Computed values

1. trigonal selenium [P3₂21], +0.5% (0001) biaxial strain: r2SCAN+D3(BJ) energy relative to the unstrained cell 0.022 meV/atom, mean in-plane stress, positive in tension 0.098 GPa
2. CoPdRuSi₆ [Imm2]: r²SCAN volume 14.1 Å³/atom
3. Li2TaNbO6 [R-3], -1% uniaxial strain along [1-100]: PW91 (remark: doubtful) hole mass (harmonic mean over directions) 1.911 m_e
4. O₈SiY₄ [C2/m], 1.5 GPa: revTPSS (remark: doubtful) hole mass (harmonic mean over directions) 4.202 m_e
5. CN₄Ti₅ [C2/m], applied [001]–[010] shear of +1.5%: LAK calculated band gap 0.00 eV
6. ThGeO₄ (thorium germanate) [I4₁/a], +0.75% (001) biaxial strain: r²SCAN mean electron effective mass 0.66 m_e
7. AlCu [R3̄m]: PBEsol volume 13.3 Å³/atom; vs observed: AlCu (C2/m): volume 14.03 Å³/atom (diffraction)
8. 3C-SiC [F-43m]: PET-OMat-S (machine-learned potential) formation energy -0.27 eV/atom; vs observed: formation enthalpy -62.7 kJ/mol, or -0.325 eV/atom (3C, 298 K)
9. InTe [C2/m]: PBE+D3(BJ) density 6.591 g/cm³, mean distance to the nearest neighbour 2.880 Å, lattice constant a 12.38 Å, lattice constant b 4.456 Å, lattice constant c 4.716 Å, β of the conventional cell 110.1 °; vs observed: InTe (I4/mcm): density 6.29 g/cm³ (298 K)
10. Li₃SnZn [R3m], +3.6% strain along [0001], no Poisson relaxation: PBEsol density of states within about 0.2 eV of the Fermi level 0.217 states/eV per atom
11. CSi₃Sn₆ [Cm]: PBEsol formation energy 0.38 eV/atom
12. GaS (gallium(II) sulfide) [R3̄m], -3% uniaxial strain parallel to [11̄00]: PBE+D3(BJ) (remark: doubtful) mean distance to the nearest neighbour 2.336 Å, shortest distance from S to its first shell of neighbours 2.336 Å
13. SrRuO3 [I4/mcm], +3% uniaxial strain along [001]: PET-OMat-S (machine-learned potential) volume 12.5 Å³/atom; vs observed: unstrained SrRuO3 (Pnma): volume 12.08 Å³/atom (diffraction)
14. GeSi₄Sn [Imm2], +1% (001) biaxial strain: PBEsol volume 22.8 Å³/atom
15. S₇SeV₂W₂ [Pm]: PBE+D3(BJ) density of states within about 0.4 eV of the Fermi level 0.449 states/eV per atom
16. AsCu₂Mn₂Sb [P2₁/m], -4.5% uniaxial strain parallel to [100]: PBE volume 16.0 Å³/atom